crystal  symmetry  case  measured  functional  result
hexagonal Li2NiN  P6/mmm, No. 191  -  -  DFT (r2SCAN)  magnetic moment 0.00 μB/atom
tetragonal CeVO4  I41/a, No. 88  -  -  DFT (r2SCAN)  shear modulus G 51 GPa; Young modulus 135 GPa
AgHfBS4  Cmcm  -  -  hybrid DFT (HSE06)  computed lowest direct bandgap 0.91 eV
monoclinic U2Mn3FeGe4  C2, No. 5  -  -  DFT (r2SCAN)  average volume per atom 18.0 A^3/atom
rhombohedral CaNi3  R-3m, No. 166  -  -  r2SCAN+rVV10  ρ 6.41 g/cc; formation energy with respect to competing phases -7 meV atom⁻¹; cohesive energy of the solid 4.34 eV per atom; density of states at the Fermi energy 0.67 per eV per atom
hexagonal ordered Rb0.5K0.5O  P-62m, No. 189  -  -  DFT (r2SCAN)  formation energy from the elements -1.13 eV per atom
triclinic Na4Co3O8  P1, No. 1  -  -  DFT (r2SCAN)  ρ 3.13 g/cc; formation energy with respect to competing phases 138 meV atom⁻¹; cohesive energy of the solid 4.05 eV per atom
Cs2NaAlSb2  Ibam  -  -  DFT (r2SCAN)  ρ 4.12 g/cc; formation energy with respect to competing phases -64 meV atom⁻¹; cohesive energy of the solid 2.49 eV per atom
rhombohedral Tm2TeO6  R-3, No. 148  spin-paired calculation  -  r2SCAN+rVV10  formation energy from the elements -2.72 eV per atom
orthorhombic CuMnF6  Imma, No. 74  -  -  DFT (r2SCAN)  magnetic moment 0.00 μB/atom
tetragonal Tl2PbHgSe4  I-42m, No. 121  -  -  hybrid DFT (HSE06)  computed lowest direct bandgap 0.74 eV
LuIG (Lu3Fe5O12)  -  -  -  r2SCAN+U  computed bandgap 2.21 eV
monoclinic Na2MnGeO4  Pc, No. 7  -  -  PBEsol+DMFT at 600 K  magnetic-ion share of the DOS at whichever edge of that gap has the smaller share 0.0 %
triclinic Cu3Mg2O6  P1, No. 1  -  -  DFT (r2SCAN)  average volume per atom 10.8 A^3/atom
tetragonal RbCuFeF7  P4mm, No. 99  -  -  DFT (r2SCAN)  magnetic moment 0.00 μB/atom
γ-CuCl  -  -  formation enthalpy -137 kJ/mol (298 K)  DFT (r2SCAN)  formation energy from the elements -0.55 eV per atom
ilmenite-type NiTiO3  -  -  ordered moment 2.2 μB (trigonal, for Ni, 4.2 K), saturation moment per atom 0.446 μB (in a saturating field, 1.5 K, pulsed-field magnetisation)  DFT (r2SCAN)  maximum magnetic moment on an individual atom 1.62 μ_B; magnetisation μ_0M 0.00 T; energy advantage of parallel spin alignment over the best alternative arrangement -5 meV per magnetic atom
monoclinic Cs3Co2O5  Pm, No. 6  transition: Curie  -  r2SCAN+U linear response, Monte Carlo  Curie point from linear-response theory 312 K
tetragonal KCaP  P4/nmm, No. 129  -  -  HSEsol  average volume per atom 30.6 A^3/atom
trigonal Mg3Cd2O4(OH)2  P-3m1, No. 164  -  -  r2SCAN+rVV10  magnetic moment 0.00 μB/atom
FrAgAt2  I4/mcm  -  -  hybrid DFT (HSE06)  computed bandgap 2.59 eV
tetragonal KAl2I7  I41, No. 80  spin-paired calculation  -  DFT (PBE)  ρ 1.86 g/cc; cohesive energy of the solid 2.55 eV per atom
VBrCl  I41md  -  -  r2SCAN+U  magnetic moment 0.00 μB/atom
triclinic Li8Tc6O25  P1, No. 1  -  -  GW (G0W0 from r2SCAN)  computed bandgap 4.14 eV